DFT results

With r2SCAN meta-GGA, we obtain for the Hf-Ta-Co compound HfTaCo$_4$ (#123) a mean atomic volume of 13.8 Å3/atom.

Calculations on ThCr2Si2-type Ir$_2$YSi$_2$ with r2SCAN meta-GGA yield a mean atomic volume of 16.4 Å3/atom. Measurements on Ir2YSi2 (P4/nmm) find a volume of 16.12 Å³/atom (293 K, diffraction).

Calculations on CaBeGe (calcium beryllium germanide) (#187) with r2SCAN meta-GGA yield a mean atomic volume of 19.5 Å3/atom.

With r2SCAN meta-GGA, we obtain for arsenic trioxide (#62) (treated as non-magnetic) a mean atomic volume of 15.7 Å3/atom. Experiment gives As2O3 (P21/c) a volume of 15.30 Å³/atom (diffraction).

With r²SCAN+rVV10, we obtain for Li$_4$PrZnSb$_3$ (lithium praseodymium zinc antimonide) (#160) a mean atomic volume of 22.0 Å3/atom.

Calculations on the Hf-Pd-Cu compound Hf$_2$PdCu (#38) with GGA-PBE yield a mean atomic volume of 18.1 Å3/atom.

With r2SCAN meta-GGA, we obtain for SrCaHf$_2$O$_6$ (strontium calcium hafnium oxide) (#31) a mean atomic volume of 13.2 Å3/atom.

Calculations on BaRh$_3$B$_2$ (barium rhodium boride) (#191) with r2SCAN meta-GGA yield a mean atomic volume of 14.1 Å3/atom.

Calculations on RbFeO2 (I-42d) with r²SCAN+U yield a mean atomic volume of 16.9 Å3/atom. Experiment gives RbFeO2 (Pbca) a volume of 16.86 Å³/atom (298 K, diffraction).

Calculations on RbMgAuS$_2$ (rubidium magnesium gold sulfide) (#67) with HSEsol yield a mean atomic volume of 25.2 Å3/atom.

Calculations on Mn$_4$KSb$_2$As (#123) with r2SCAN meta-GGA yield a mean atomic volume of 24.8 Å3/atom.

With GGA-PBE, we obtain for potassium hexafluorobismuthate (#225) a mean atomic volume of 26.1 Å3/atom. When KBiF6 (P-4c2) is measured, the volume is 17.33 Å³/atom (diffraction).

Calculations on the Np-In compound NpIn$_3$ (#221) with r2SCAN meta-GGA yield a mean atomic volume of 24.9 Å3/atom.

Calculations on the K-Mg-Zn-Sn compound K$_4$MgZnSn$_2$ (#51) with r2SCAN meta-GGA yield a mean atomic volume of 37.4 Å3/atom.

With GGA-PBE, we obtain for Na$_2$MgCl$_4$ (sodium magnesium chloride) (#55) a mean atomic volume of 23.1 Å3/atom.

Calculations on FrLu$_2$BiSe$_6$ (francium lutetium bismuth selenide) (#8) with HSE06+D3 yield a mean atomic volume of 28.9 Å3/atom.

With HSE06 hybrid DFT, we obtain for TiThGeO$_6$ (#149) a mean atomic volume of 12.2 Å3/atom.

With r2SCAN meta-GGA, we obtain for NaTaSe$_2$ (sodium tantalum selenide) (#194) a mean atomic volume of 20.2 Å3/atom.

With r²SCAN+U, we obtain for K$_2$NiF$_5$ (potassium nickel fluoride) (#71) a mean atomic volume of 18.4 Å3/atom.

With HSEsol, we obtain for Li2ZnSiSe4 (P21/c) a mean atomic volume of 23.0 Å3/atom.

With r²SCAN+rVV10, we obtain for Y2RhAgBi2 (I-42d) a mean atomic volume of 25.0 Å3/atom.

Calculations on the Gd-Pd-Al compound GdPd$_2$Al$_3$ (#191) with r2SCAN meta-GGA yield a mean atomic volume of 17.6 Å3/atom. In the lab, it shows a volume of 17.60 Å³/atom (diffraction).

Calculations on the Sc-Co-Al compound ScCo$_2$Al (#225) with r2SCAN meta-GGA yield a mean atomic volume of 13.0 Å3/atom.

Calculations on Na$_2$RuTaO$_6$ (sodium ruthenium tantalum oxide) (#14) with r2SCAN meta-GGA yield a mean atomic volume of 11.2 Å3/atom.

With r²SCAN+U, we obtain for barium chloride (#225) a mean atomic volume of 32.0 Å3/atom. In experiments on BaCl2 (Pnma), the volume is 29.24 Å³/atom (diffraction).

Calculations on SrLaFe$_2$O$_6$ (strontium lanthanum iron oxide) (#8) with r²SCAN+U yield a mean atomic volume of 11.8 Å3/atom.

Calculations on Na$_2$MnVBr$_6$ (sodium manganese vanadium bromide) (#146) with r2SCAN meta-GGA yield a mean atomic volume of 26.6 Å3/atom.

Calculations on chromium oxyhydroxide (#33) with r²SCAN+U yield a mean atomic volume of 7.8 Å3/atom. In the lab, CrO(OH) (Pmn21) shows a volume of 7.82 Å³/atom (diffraction).

With r²SCAN+rVV10, we obtain for ZrRhBi (F-43m) a mean atomic volume of 21.7 Å3/atom.

Calculations on Hg2P2Se6 (C2/c) with r2SCAN meta-GGA yield a mean atomic volume of 27.0 Å3/atom. As measured, it has a volume of 25.06 Å³/atom (diffraction).

Calculations on the Ti-Au-In compound TiAuIn (#189) with r2SCAN meta-GGA yield a mean atomic volume of 18.8 Å3/atom.

With r²SCAN+rVV10, we obtain for beta-iron selenide (#129) a mean atomic volume of 21.0 Å3/atom. Experimentally, it has a volume of 19.66 Å³/atom (295 K, diffraction).